First-principles data

* NiPd5Fe6 [Immm, orthorhombic]: GGA-PBEsol cell volume per atom 12.8 Å³/atom
* CCl3F3Si [C2/m, monoclinic], uniaxial [100] strain of +0.8%: rVV10 cell volume per atom 20.2 Å³/atom [experiment: unstrained CCl3F3Si (C2/m): volume = 21.24 Å³/atom (diffraction)]
* ZnScInO4 [R3m, rhombohedral]: optB86b-vdW conduction-band effective mass 0.26 m0
* Ti3TaP2 [I4mm, tetragonal]: GGA-PBEsol bulk modulus K 186 GPa
* strontium aluminum niobate [P4/mmm, tetragonal], P4/mmm-ordered, unlike-pair fraction 33%: HSE relative energy E_rel (reference: Fm-3m ordering) 55.98 meV atom⁻¹
* SiBi4Se7 [P-3m1, trigonal], ε_biax = -3% in the (0001) plane: r²SCAN+rVV10 strain energy 15.26 meV atom⁻¹, average in-plane normal stress (+ tensile, − compressive) -3.043 GPa
* GaAl2Mn [P6_3/mmc, hexagonal], ↑↓↑↓ spin order: r²SCAN (remark: doubtful: it includes the strain energy of another functional's geometry) relative total energy (ferromagnetic start = 0) -78.25 meV per Mn atom
* NiCo2Ir12 [I4/m, tetragonal], ε_biax = +0.8% in the (001) plane: rMS-RPBEl calculated E_gap 0.00 eV
* Al2CuAsSe2 [I-4m2, tetragonal], at the lattice parameters of CuAl2PSe2: r²SCAN conduction-band effective mass 0.26 m0
* Zn5Be2S7 [R3m, rhombohedral], ε_biax = +3% in the (0001) plane: HSE calculated direct band gap 3.615 eV, mh* (harmonic average over directions) 0.571 m0, strain energy 15.82 meV atom⁻¹, average in-plane normal stress (+ tensile, − compressive) 4.413 GPa
* C10H8N2O2Te [P-1, triclinic]: optB88-vdW conduction-band effective mass 3.78 m0
* Rh4Fe3Si [I4/mmm, tetragonal]: HSE ΔEf -0.66 eV per atom
* Sc2Co3Al [P63/mmc]: HSE (remark: doubtful: a missing or small moment may come from starting with too little spin, or none) ΔEf -0.11 eV per atom
* Y2MnS4 [Fd-3m]: HSE calculated E_gap 1.94 eV
* BiIn2Ni2Co2Sb [Pm, monoclinic]: GGA-PBEsol cell volume per atom 17.1 Å³/atom
* AgPt [R-3m, rhombohedral], 5 GPa: GGA-PBEsol density of states N(E) averaged over approximately EF ± 0.2 eV 0.686 states/eV per atom, Fermi-surface average of vF 5.227 10⁵ m/s